Compound  Space group  System  Theory  Remark  Result  measured
NiTi(BO3)2  R-3  -  r2SCAN+U  -  theoretical band gap 3.03 eV  -
VNi20Sn2B6  Fm-3m  -  r²SCAN  -  volumetric mass density 8.74 g/cm³; decomposition energy ΔEd (compound minus competing phases) -6 meV atom⁻¹; E_coh 5.17 eV/atom; electronic DOS g(EF) 0.58 per eV per atom  -
BiMg3Al5Te9  P1  -  r²SCAN  -  cell volume per atom 33.0 Å³ per atom  -
IrReSi2 (001)  No. 4  -  r²SCAN  -  surface energy γ 1.97 J/m2  -
La3N9Ti2Zr4  No. 12  -  GGA-PBEsol  -  volumetric mass density 7.26 g/cm³; decomposition energy ΔEd (compound minus competing phases) 62 meV atom⁻¹; electronic DOS g(EF) 0.32 per eV per atom  -
full-Heusler Co2GeMn  -  -  r²SCAN  -  E_form -0.27 eV/atom  formation enthalpy -127 kJ/mol (give or take 0.031, at 298 K, by direct synthesis calorimetry)
Ag2S (silver sulfide)  No. 19  interstitial H  r2SCAN, against HSE06's band edges  -  formation energy of interstitial H⁺ with the Fermi level at the valence band maximum 0.41 eV  -
Fe7Mn2Si3  No. 2  -  r²SCAN  -  shear modulus G 85 GPa; tensile modulus 207 GPa  -
CsAgF4 (cesium tetrafluoroargentate(III))  No. 36  -  r²SCAN  -  magnetization M 0.00 Bohr magnetons per atom  -
Sc2Te3 (scandium(III) telluride)  No. 12  -  r2SCAN+rVV10  -  E_form -1.38 eV/atom  -
MoO3Y  No. 62  -  r2SCAN+U+rVV10  -  cell volume per atom 12.3 Å³ per atom  -
BeP4Zn  No. 78  -  r²SCAN  -  theoretical band gap 1.38 eV  -
Ag2Lu4Na3O10Y  No. 166  -  r²SCAN  -  cell volume per atom 14.3 Å³ per atom  -
Ga5Hf15Sn4  No. 63  -  r²SCAN  -  cell volume per atom 20.5 Å³ per atom  -
SrCa2AlO4F  I4/mcm  (112) surface  r²SCAN  -  surface energy γ 1.26 J/m2  -
layered lithium cobalt oxide  No. 166  -  HSE  -  theoretical band gap 4.24 eV  -
Li6N6ThZr2  No. 162  -  r²SCAN  -  K0 135 GPa  -
TeTh3  No. 12  NM calculation  r²SCAN  -  volumetric mass density 10.92 g/cm³; E_coh 5.51 eV/atom; electronic DOS g(EF) 0.929 per eV per atom  -
KNb8O14 (110)  No. 55  -  the study of adsorption in HSE06+D4 (starting from r2SCAN's structures)  -  CO adsorption energy (HSE06+D4) -1.00 eV  -
Cr2MnO6  No. 136  -  r²SCAN  -  site magnetic moment (max.) 2.56 μB; magnetisation μ0M 0.97 T; absolute DOS spin polarization at EF 100 %; ferromagnetic stabilization energy relative to the lowest competing magnetic order 15 meV per magnetic atom  -
Mo3N4Na  No. 164  -  r²SCAN  -  volumetric mass density 7.31 g/cm³; decomposition energy ΔEd (compound minus competing phases) -26 meV atom⁻¹; E_coh 5.23 eV/atom; electronic DOS g(EF) 0.16 per eV per atom  -
HfN3Ta  No. 148  -  r²SCAN  -  volumetric mass density 11.08 g/cm³; E_coh 7.25 eV/atom  -
AlGePt2  No. 14  -  GGA-PBEsol  -  volumetric mass density 12.88 g/cm³; decomposition energy ΔEd (compound minus competing phases) 31 meV atom⁻¹; electronic DOS g(EF) 0.22 per eV per atom  -
Mg17Y9  No. 65  -  r²SCAN  -  E_form -0.09 eV/atom  -
Ba2KO5P  No. 140  -  HSE  -  theoretical band gap 4.48 eV  -
CdCu15LaO64Sr39  No. 1  -  r2SCAN+U  -  cell volume per atom 14.3 Å³ per atom  -
Hf2CCl2  R-3m  -  rev-vdW-DF2  -  volumetric mass density 8.22 g/cm³; decomposition energy ΔEd (compound minus competing phases) -88 meV atom⁻¹; electronic DOS g(EF) 0.26 per eV per atom  -
Ca2O5Sc2  No. 55  -  r²SCAN  -  cell volume per atom 12.4 Å³ per atom  -
EuBi10HfGe12Te36  C2  -  r2SCAN+rVV10  the magnetic order is undecided  magnetization M 0.12 Bohr magnetons per atom  -
Th3Zr3CN5  Cm  -  r²SCAN  -  E_form -1.61 eV/atom  -
HNiPd2Y7  No. 36  -  r²SCAN  -  site magnetic moment (max.) 0.14 μB; magnetisation μ0M 0.14 T; absolute DOS spin polarization at EF 20 %  -
SiY3  No. 62  -  r²SCAN  -  K0 58 GPa  -